- ZrMoO₂(PO₄)₂ in P4/n: r2SCAN+rVV10 K0 65 GPa
- HfTiO4 in P2/c: r²SCAN K0 201 GPa [measured: HfTiO4 (columbite-type (alpha-PbO2), disordered cations, Pbcn): bulk modulus = 147 GPa (ceramic, 300 K, high-pressure x-ray diffraction)]